First-principles data

PBEsol gives NaTlZn2F6 (Pmm2) (at 7.5 GPa) a mean electron mass of 0.58 m_e.

PET-MAD-S 1.6+D3(BJ) (machine-learned potential) predicts that KLiTa2O6 (R32) (at 3 GPa) has a volume of 11.7 Å³/atom.

PBEsol gives NiMnCoFe (Pmmm) (+1% uniaxial strain along [100]) a volume of 10.4 Å³/atom.

r2SCAN gives ordered CuIn0.5Al0.5O2 (C2/m) (+1% biaxial strain in the (001) plane) (remark: doubtful) a hole mass (harmonic mean over directions) of 2.936 m_e.

PBEsol predicts that silver sulfide (Cmcm) (-0.8% biaxial strain in the (001) plane) has a longest distance from S to its first shell of neighbours of 2.612 Å.

PBEsol predicts that SnZrPb2O6 (P4/mmm) has a volume of 13.8 Å³/atom.

PBE gives CdSiSb2 (P3m1) a density of states within about 0.2 eV of the Fermi level of 0.427 states/eV per atom and a mean Fermi velocity of 4.135 10⁵ m/s.

PET-MAD-S 1.6 (machine-learned potential) predicts that CdPbSSe (Pmm2) has a lowest optical phonon at the zone centre (negative if imaginary) of 29.30 cm⁻¹.

LDA gives MoReS4 (P-3m1) a density of states within about 0.4 eV of the Fermi level of 0.448 states/eV per atom.

revPBE predicts that Rh4CuCoO8 (F-43m) (remark: doubtful) has a density of states within about 0.4 eV of the Fermi level of 0.405 states/eV per atom and a spin polarisation near the Fermi level of -25.60 %.

PET-OMAD-S (machine-learned potential) predicts that Bi2SnCa (P4/mmm) has a lowest optical phonon at the zone centre (negative if imaginary) of 55.36 cm⁻¹.

PBE gives mercury telluride (F-43m) (+1.6% uniaxial strain along [110]) a volume of 37.1 Å³/atom. Measurements on unstrained HgTe (F-43m) find a volume of 33.85 Å³/atom (diffraction).

r2SCAN predicts that FeSi-type ruthenium monosilicide (remark: without LO-TO splitting) has a top optical phonon of 446 cm-1.

PBEsol predicts that Co2Ni3Si10 (Immm) (+1.5% uniaxial strain along [100]) (remark: doubtful: the average over energy may be far from the value at the Fermi level itself, and can even change the other way) has a density of states within about 0.4 eV of the Fermi level of 0.175 states/eV per atom.

r2SCAN predicts that ordered CdSe0.2Te0.8 (R3m) has a computed band gap of 0.82 eV. When CdSe0.2Te0.8 (alloy, F-43m) is measured, the band gap is 1.43 eV (photoluminescence).

GW (G₀W₀@LDA) gives ordered MgS0.5Se0.5 (P3m1) (at 4 GPa) a computed smallest direct gap of 4.245 eV.

PET-OMAD-S (machine-learned potential) predicts that SnGaY (P-62m) has an energy of formation of -0.59 eV/atom.

PBEsol predicts that a free-standing 2D crystal of BiSbS3 has an electron affinity of 5.13 eV.

r2SCAN gives ordered GeS0.5Te0.5 (Pm) (-0.8% biaxial strain in the (001) plane) (remark: doubtful: the gap is so narrow that the bands may be crossed or inverted) a computed smallest direct gap of 0.174 eV.

r²SCAN+rVV10 predicts that CsKY2Cd2N4 (I-42m) (-1.6% biaxial strain in the (001) plane) has a mean electron mass of 0.25 m_e.

PBE predicts that Sn2CGe (P-4m2) has a lowest optical phonon at the zone centre (negative if imaginary) of 74.40 cm⁻¹.

LDA predicts that SnC7 (P-43m) has a lowest optical phonon at the zone centre (negative if imaginary) of 311.3 cm⁻¹.

LDA gives InCdGe (F-43m) a density of states within about 0.2 eV of the Fermi level of 0.567 states/eV per atom and a mean Fermi velocity of 8.693 10⁵ m/s.

PBEsol predicts that MnPt (P4/mmm) has a volume of 13.9 Å³/atom. When MnPt (P4/mmm) is measured, the volume is 14.66 Å³/atom (diffraction).

HSEsol predicts that Al2Ga2InScN6 (Cm) has a computed smallest direct gap of 3.307 eV.

LDA gives Sn4Ge3Si5 (Cm) (+2% biaxial strain in the (010) plane) a volume of 27.4 Å³/atom.

PBEsol predicts that α-LiFeO2-type lithium indium oxide (-1% uniaxial strain along [001]) has a lowest optical phonon at the zone centre (negative if imaginary) of 132.7 cm⁻¹.

r²SCAN+SOC predicts that LaIrSi3 (I4mm) (-3% biaxial strain in the (001) plane, other dimensions held) has a density of states within about 0.2 eV of the Fermi level of 0.274 states/eV per atom, an energy relative to the unstrained cell of 32.23 meV/atom and a mean in-plane stress, positive in tension of -10.14 GPa.

PBE gives Li4ZrS3O (Cmc21) a lattice constant a of 9.776 Å, a lattice constant b of 8.813 Å, a lattice constant c of 7.411 Å, a density of 2.405 g/cm³, a mean distance to the nearest neighbour of 2.161 Å and a shortest distance from O to its first shell of neighbours of 1.969 Å.

PBEsol gives PbSiGe2 (P-4m2) (on the lattice of SnSiGe2) a shear modulus (Hill average) of 28.07 GPa, a Young's modulus (Hill average) of 74.22 GPa, an elastic constant C11 of 111.9 GPa, an elastic constant C12 of 42.74 GPa, an elastic constant C13 of 55.41 GPa and an elastic constant C33 of 94.21 GPa.

PBEsol gives Pb2CGe (P-4m2) a lowest optical phonon at the zone centre (negative if imaginary) of 40.62 cm⁻¹.

PBEsol gives C54 titanium digermanide (Fddd) (+4.5% shear strain between [001] and [010]) a density of states within about 0.2 eV of the Fermi level of 0.358 states/eV per atom, an energy relative to the unstrained cell of 6.281 meV/atom and a shear stress of 2.884 GPa.